First-principles data

According to hybrid DFT (HSE06), LaYS₃ in P2₁/m, No. 11 has a V/N of 25.0 Å3/atom. According to vdW-DF2, CdGa₂GeN₄ in I4̄2m, No. 121 has a V/N of 13.5 Å3/atom. At the DFT (r2SCAN) level, Cd₆Zn₆S₉TeSe₂ in P31m, No. 157 shows a V/N of 23.7 Å3/atom. In experiments on MgS (Fm-3m), the volume is 17.61 Å³/atom (diffraction). At the MS1 level, MgS in Cm, No. 8 shows a V/N of 22.8 Å3/atom. At the DFT (PBEsol) level, SrCuInSe₃ in P2₁/m, No. 11 shows a V/N of 23.9 Å3/atom. At the DFT (r2SCAN) level, MoWGe₂Si₂ in Amm2, No. 38 shows a V/N of 14.2 Å3/atom. According to PET-OMat-S+D3(BJ) (machine-learned potential), Ba₂SnBi₂ in C2/m, No. 12 has a V/N of 38.7 Å3/atom. According to DFT (PBEsol), PdPtNi₂GeTi in P4mm, No. 99 has a V/N of 13.7 Å3/atom. At the DFT (r2SCAN) level, Hf₂Zr₇ in P6̄2m, No. 189 shows a V/N of 23.1 Å3/atom. According to PET-OMAD-S (machine-learned potential), NbP₄ in C2/c, No. 15 has a V/N of 17.0 Å3/atom. According to SevenNet-l3i5 (machine-learned potential), Y₂CuO₄ in Cmce, No. 64 has a V/N of 12.9 Å3/atom. According to r²SCAN+rVV10, WMoS4 in Cmm2 has a V/N of 18.4 Å3/atom.